DFT results

Within vdW-DF-cx, Zn4TeSe3 in P-43m is found to have an atomic volume of 25 Å^3/atom.
orthorhombic CSi₃ in #42 was studied in GFN1-xTB (tight binding) (remark: doubtful: it relaxed to a cell whose proportions differ from the given one's by over 8%), where its atomic volume equals 17 Å^3/atom.
wurtzite CdTe in #186 was studied in PET-OMat-S (machine-learned potential), where its atomic volume equals 36 Å^3/atom. In the lab, CdTe (F-43m) shows a volume of 34.01 Å³/atom (diffraction).
Within PET-OMat-S (machine-learned potential), cubic Nb in #229 is found to have an atomic volume of 18 Å^3/atom. Experimentally, it has a volume of 17.98 Å³/atom (diffraction).
Within PBEsol, L12 PdAu3 in Pm-3m is found to have an atomic volume of 16 Å^3/atom.
orthorhombic As₃BGaIn in #44 was studied in LDA, where its atomic volume equals 21 Å^3/atom.
ZnCdS2 in P-4m2 was studied in PBE, where its atomic volume equals 23 Å^3/atom.
tetragonal AlGa₂N₃ in #119 was studied in PET-OMAD-S (machine-learned potential), where its atomic volume equals 11 Å^3/atom.
Within r2SCAN, tetragonal B₂CLuNi₂ in #139 is found to have an atomic volume of 10 Å^3/atom.
AlB2-type B₂Nb was studied in r2SCAN, where its atomic volume equals 9 Å^3/atom.
half-Heusler GeHfPt (+1% biaxial strain in the (110) plane) was studied in PBEsol, where its atomic volume equals 19 Å^3/atom.
Within SevenNet-0 (machine-learned potential), tetragonal IrO₂ in #136 is found to have an atomic volume of 11 Å^3/atom. When it is measured, the volume is 10.68 Å³/atom (diffraction).
Within PBE, δ-H₂Ti (at 3 GPa) is found to have an atomic volume of 7 Å^3/atom. In experiments on H2Ti (Fm-3m) at ambient pressure, the volume is 7.25 Å³/atom (diffraction).
Within PET-OMAD-S (machine-learned potential), orthorhombic Al₃Cu in #65 is found to have an atomic volume of 15 Å^3/atom.
Within LDA, fluorite-type SrCl2 in Fm-3m (+3% biaxial strain in the (001) plane) is found to have an atomic volume of 28 Å^3/atom. As measured, unstrained SrCl2 (Fm-3m) has a volume of 28.23 Å³/atom (diffraction).
Within EAM (force field), A15 AuTa₃ in #223 is found to have an atomic volume of 19 Å^3/atom. As measured, AuTa3 (Pm-3n) has a volume of 17.78 Å³/atom (diffraction).
Within PBEsol, CdHgS2 in P3m1 (at 6 GPa) is found to have an atomic volume of 23 Å^3/atom.
Within PET-OMAD-S (machine-learned potential), cubic Li₄N₃PZn₄ in #215 is found to have an atomic volume of 11 Å^3/atom.
Within r2SCAN, zinc-blende AlP in #216 (-0.5% biaxial strain in the (001) plane) is found to have an atomic volume of 20 Å^3/atom.
wurtzite CdS in #186 (at 3 GPa) was studied in Stillinger-Weber (force field), where its atomic volume equals 24 Å^3/atom. Experiment gives CdS (P63mc) at ambient pressure a volume of 25.12 Å³/atom (diffraction).
tetragonal CuSn₃ in #123 was studied in r2SCAN, where its atomic volume equals 23 Å^3/atom.
Within MACE-MPA-0 (machine-learned potential), rhombohedral C₂SiTi in #160 (+0.75% biaxial strain in the (0001) plane) is found to have an atomic volume of 12 Å^3/atom.
tetragonal AgFe in #123 was studied in MACE-MPA-0 (machine-learned potential), where its atomic volume equals 15 Å^3/atom.
orthorhombic Si₄TaW in #65 was studied in PBEsol, where its atomic volume equals 14 Å^3/atom.